Calculated properties

When K2AlInSb2 in Cm ((1+1) SL) is calculated with HSE06, the volume is 34.8 Å³/atom.
When AgCu2 in Cmcm is calculated with MACE-MPA-0 (machine-learned potential), the volume is 14.1 Å³/atom.
We ran HSE06 on Ti6WIr5 in Cmmm and found that its volume is 14.8 Å³/atom.
We ran MACE-MPA-0 (machine-learned potential) on Fe6ScAlN in P4/mmm ((2+2) SL) and found that its volume is 11.6 Å³/atom.
When LaSc2Si in Cmcm is calculated with PBEsol, the volume is 24.2 Å³/atom.
We ran r2SCAN on CsRbCd2SbBi in Pmm2 (1 + 1 superlattice) and found that its volume is 37.0 Å³/atom.
When Sr2Fe2Bi2N in C2/m is calculated with LDA (remark: not the ground state; doubtful), the volume is 20.9 Å³/atom.
We ran PBEsol on AgAlCl3I in P1 and found that its volume is 31.0 Å³/atom.
When SrLaCo in Cmcm is calculated with HSE06, the volume is 33.2 Å³/atom.
We ran LDA on InGaP2 in P3m1 ((1+1) SL) and found that its volume is 22.3 Å³/atom.
We ran MS-B86bl on AlInSe2 in P4/mmm ((1+1) SL) and found that its volume is 23.0 Å³/atom.
When Zn2SeS in P-4m2 ((2+2) SL) is calculated with Stillinger-Weber (force field), the volume is 21.3 Å³/atom.
When marcasite-type RuN2 is calculated with PBEsol, the volume is 8.8 Å³/atom.
We ran r2SCAN on Ti2Pt in I4/mmm and found that its volume is 15.9 Å³/atom.
We ran r2SCAN on NbMoWAl in P4/mmm ((1+1) SL) and found that its volume is 16.0 Å³/atom.
When MoRh2Al3 in P4/mmm is calculated with PBEsol, the volume is 13.7 Å³/atom.
We ran PET-OMat-S (machine-learned potential) on CoRuCuAl2 in Pmn21 ((2+2) SL) and found that its volume is 12.6 Å³/atom.
When Ti5V in P-62m is calculated with PBEsol, the volume is 16.1 Å³/atom.
When Cu3Ir in P63/mmc is calculated with PET-OMAD-S (machine-learned potential), the volume is 12.1 Å³/atom.
We ran r2SCAN on Cs2Pb2AsP in R3m ((2+2) SL) and found that its volume is 37.1 Å³/atom.
We ran HISS on L12 TaRh3 and found that its volume is 14.1 Å³/atom. As measured, it has a volume of 14.38 Å³/atom (diffraction).
We ran r2SCAN on BaAgSb in P63/mmc and found that its volume is 31.8 Å³/atom. In experiments on it, the volume is 30.99 Å³/atom (diffraction).
When Sc4AuAg2Cd in R-3m is calculated with SevenNet-0 (machine-learned potential), the volume is 20.8 Å³/atom.
When La2Au8InAg in P-4m2 ((1+1) SL) is calculated with HSE06, the volume is 20.9 Å³/atom.
When YBiIn2O6 in P-3m1 ((1+1) SL) is calculated with r2SCAN, the volume is 14.7 Å³/atom.
When ScTiAu2 in Pmm2 (3 + 3 superlattice) is calculated with r2SCAN (remark: doubtful), the volume is 18.1 Å³/atom.
When Zr2PtCo3Si2Ge2 in Pm ((2+2) SL) is calculated with MACE-MPA-0 (machine-learned potential), the volume is 14.8 Å³/atom.
When chalcopyrite CuAlTe2 is calculated with HSE06, the volume is 27.6 Å³/atom.
We ran HISS on Nb3TaTiMo2 in R-3m (2 + 2 superlattice) and found that its volume is 16.9 Å³/atom.
We ran PBEsol on MnFeCo2Ge2 in P21/c ((2+2) SL) and found that its volume is 12.0 Å³/atom.
We ran HSE06 on Al2AsP in P-6m2 ((1+1) SL) and found that its volume is 16.9 Å³/atom.
We ran PBEsol on hcp Pd in P63/mmc and found that its volume is 14.6 Å³/atom. Experimentally, Pd (Fm-3m) has a volume of 14.75 Å³/atom (diffraction).